F<sub>6</sub>Rb<sub>2</sub>Ru in P-3m1, no. 164 / PBEsol / electronic density of states near the Fermi level (within about 0.2 eV): 0.855 states/eV per atom / spin polarisation in the vicinity of the Fermi level: -100 % / Hill shear modulus: 10.75 GPa / VRH-averaged elastic modulus E: 28.22 GPa / C<sub>11</sub>: 47.10 GPa / C<sub>12</sub>: 21.08 GPa
PtTi in P4/mmm, no. 123 / HSE06 (remark: doubtful: it includes the strain energy of another functional's geometry) / E − E(P213): -91.56 meV atom⁻¹
FeHf<sub>3</sub>Rh<sub>2</sub> in P4/mmm, no. 123, under biaxial strain of +2.4% in the (001) plane / r2SCAN / strain component in the direction normal to (001): -2.807 %
Ag<sub>7</sub>Pt<sub>2</sub> in I4/mmm, no. 139 / PET-OMat-S (machine-learned potential) / Hill shear modulus: 32.03 GPa / VRH-averaged elastic modulus E: 87.78 GPa / C<sub>11</sub>: 172.8 GPa / C<sub>12</sub>: 68.92 GPa / C<sub>13</sub>: 101.0 GPa / C<sub>33</sub>: 128.8 GPa
Cr<sub>2</sub>Rh<sub>5</sub>Ru<sub>5</sub> in P4mm, no. 99, ordered P4mm structure with 62% unlike-atom pairs / MS2 (remark: doubtful: it includes the strain energy of another functional's geometry) / ΔH<sub>f</sub>: 0.08 eV atom⁻¹
CoCuTi<sub>2</sub> in P4/mmm, no. 123 / r2SCAN (remark: doubtful) / D<sub>calc</sub>: 6.520 g/cc / mean nearest-neighbour (NN) spacing: 2.613 Å / unit-cell edge length a: 3.036 Å / c-axis lattice parameter: 6.030 Å / mean Cu-site bond distance (CN = 12): 2.771 Å
Cu<sub>2</sub>Mo<sub>5</sub>Ru in P-6m2, no. 187, cell parameters taken from RuCo<sub>5</sub>Cu<sub>2</sub> / r2SCAN / electronic density of states near the Fermi level (within about 0.2 eV): 0.923 states/eV per atom
AgCu<sub>4</sub>Ir in P3m1, no. 156 / LDA (remark: doubtful: the average over energy may be far from the value at the Fermi level itself, and can even change the other way) / electronic density of states near the Fermi level (within about 0.2 eV): 0.495 states/eV per atom
Cr<sub>4</sub>TaW<sub>4</sub> in I4/mmm, no. 139 / HSEsol / cell volume per atom: 13.8 Å3/atom
GaO<sub>2</sub>SbSe in P4mm, no. 99, under biaxial strain of +1.5% in the (001) plane / HSE06 / cell volume per atom: 16.7 Å3/atom
As<sub>2</sub>Te in P-3m1, no. 164, ε = +1.5% along [1-100], all other strain components zero / r2SCAN0 (remark: doubtful) / computed E<sub>g</sub> (direct): 0.694 eV
In2AlP2As in P3m1, +1.6% biaxial strain in the (0001) plane / HSE06 / strain component in the direction normal to (0001): -0.813 %
CdPb<sub>2</sub>Te<sub>3</sub> in I4/mmm, no. 139 / PBEsol / electronic density of states near the Fermi level (within about 0.2 eV): 0.148 states/eV per atom / Hill shear modulus: 23.61 GPa / VRH-averaged elastic modulus E: 60.48 GPa / C<sub>11</sub>: 73.11 GPa / C<sub>12</sub>: 44.81 GPa / C<sub>13</sub>: 15.75 GPa
C<sub>4</sub>H<sub>9</sub>NO<sub>2</sub>Se in P-1, no. 2, uniaxial [010] strain of +0.5% / r2SCAN+D3(BJ) (remark: doubtful) / electron effective mass: 2.12 m0
MnNiSn in P6<sub>3</sub>/mmc, no. 194 / HSE06 / net spin moment: 1.37 Bohr magnetons per atom
Ge<sub>3</sub>O<sub>4</sub> in Pbam, no. 55, +2.25% shear deformation between [100] and [010] / HSE06 / computed energy gap: 2.26 eV
lead(II) titanate (PbTiO<sub>3</sub>) in Amm2, no. 38 / MS2 / electron effective mass: 0.77 m0
LuTiZr<sub>6</sub> in P-6m2, no. 187 / r2SCAN / ΔH<sub>f</sub>: 0.03 eV atom⁻¹
ErGa<sub>4</sub>Ti<sub>2</sub> in I4/mmm, no. 139, under biaxial strain of +1.5% in the (001) plane / SevenNet-0 (machine-learned potential) / cell volume per atom: 17.8 Å3/atom [lab value: unstrained ErGa4Ti2 (I4/mmm): volume 17.57 Å³/atom (diffraction)]
Cl<sub>10</sub>H<sub>6</sub>Pb<sub>4</sub>Si<sub>4</sub> in P-1, no. 2 / PET-OMat-S+D3(BJ) (machine-learned potential) (remark: without LO-TO splitting) / highest phonon wavenumber at q = 0 (without LO–TO splitting): 1713 cm^-1
Ga<sub>3</sub>O<sub>14</sub>Si<sub>2</sub>TaZn<sub>3</sub> in P321, no. 150 / AK13 / electron effective mass: 0.42 m0
FeGeSc in I4/mmm, no. 139, (100)-layered antiferromagnetic order / PBEsol / electronic density of states near the Fermi level (within about 0.4 eV): 0.622 states/eV per atom / max. atomic spin moment m<sub>s</sub>: 0.000 Bohr magnetons / ΔE relative to the FM-initialized calculation: 2.70 meV per Fe atom [lab value: FeGeSc (hexagonal Fe2P-type, P-62m): ordered moment 0.53 μB (single crystal, for Fe, 4 K, single-crystal neutron diffraction)]
RhSSb in Pmn2<sub>1</sub>, no. 31, uniaxial [100] strain of +1.5% / MS-PBEl / computed energy gap: 0.18 eV
Cs2AgAuTe2 in P-6m2 / LDA+SOC / compression modulus: 34 GPa
GaMn<sub>4</sub>N<sub>2</sub>Zn in P-6m2, no. 187 / HSE06 (remark: doubtful) / cell volume per atom: 13.6 Å3/atom
FeTe<sub>5</sub> in Cmmm, no. 65 / LDA (remark: doubtful) / magnetocrystalline anisotropy energy (MAE, easy axis positive): 0.303 meV atom⁻¹ / uniaxial magnetocrystalline anisotropy constant K<sub>u</sub> (positive for easy axis): 1.762 MJ/m³
C16H10ZnN4O2 in P-1 / SevenNet-l3i5+D3(BJ) (machine-learned potential) / cell volume per atom: 9.4 Å3/atom
Mg<sub>2</sub>N<sub>3</sub>P in Cmc2<sub>1</sub>, no. 36, ε = +2.4% along [010], all other strain components zero / PBEsol / computed energy gap: 3.38 eV [lab value: unstrained Mg2N3P (Cmc21): band gap 5.3 eV (powder, N K-edge X-ray emission and absorption spectroscopy)]
Co<sub>2</sub>Mg<sub>3</sub>Mn in P4/mmm, no. 123, cell parameters taken from MnCo<sub>2</sub>Tl<sub>3</sub> / rVV10 / net spin moment: 1.11 Bohr magnetons per atom
B2 MnPd in Pm-3m, -1% biaxial strain in the (111) plane / PBEsol (remark: not the ground state) / net spin moment: 2.18 Bohr magnetons per atom
BaLaNbO<sub>6</sub>Zn in P1, no. 1 / HSE06 / computed energy gap: 4.87 eV
CoFeNi<sub>5</sub>Pt in Pmm2, no. 25 / AM05 / electronic density of states near the Fermi level (within about 0.2 eV): 1.151 states/eV per atom / spin polarisation in the vicinity of the Fermi level: -63.49 % / max. atomic spin moment m<sub>s</sub>: 2.739 Bohr magnetons